Simulation summary

Compound  Symmetry  Case  Functional  Remark  Highest zone-center phonon [cm-1]  experiment
FeB-type TiSi  Pnma  +1.12% shear strain between [100] and [010]  r2SCAN meta-GGA  without LO-TO splitting  465  -
NaSc₂BiO₆  R3  at p = 4 GPa  optPBE-vdW  without LO-TO splitting  650  -
NaCl-type strontium oxide  -  -  DFT (PBEsol)  without LO-TO splitting  206  highest zone-centre phonon = 224.2 cm⁻¹ (TO mode)
CaGaIn$_5$  P4/mmm  -  PET-MAD-S 1.6 (machine-learned potential)  without LO-TO splitting  169  -
Ti$_3$NbCN$_3$  P4mm  -  DFT (PBEsol)  without LO-TO splitting  663  -
ordered Ga$_{0.75}$Al$_{0.25}$P$_{0.25}$As$_{0.75}$  R3m  -  GFN1-xTB (tight binding)  without LO-TO splitting  341  -
AlVO$_4$ (aluminium vanadate)  F$\bar{4}$3m  under an applied pressure of 4.5 GPa  DFT (PBEsol)  without LO-TO splitting  1099  -
AgCu2Sn  I-4m2  -  PET-OMat-S (machine-learned potential)  without LO-TO splitting  164  -
InAuSb$_2$  Cmmm  -  DFT (PBEsol)  without LO-TO splitting  154  -
BeAl$_2$SiAs$_4$  I$\bar{4}$2m  -  r2SCAN meta-GGA  without LO-TO splitting  502  -
Ba3Ta2O8  R-3m  -  DFT (PBEsol)  without LO-TO splitting  868  -
Co2AgAl  P3m1  +2% uniaxial strain along [1-100], other dimensions held  DFT (PBEsol)  without LO-TO splitting  318  -
ordered Mg$_{0.5}$Cd$_{0.5}$O  R$\bar{3}$m  -  r2SCAN meta-GGA  without LO-TO splitting  518  -
V2TiSiC4  P3m1  -  GFN1-xTB (tight binding)  without LO-TO splitting  752  -
MgLi$_2$SiTe$_4$  I$\bar{4}$2m  -  DFT (PBEsol)  without LO-TO splitting  381  -
InGa2B2P5  R3m  -  DFT (PBEsol)  without LO-TO splitting  720  -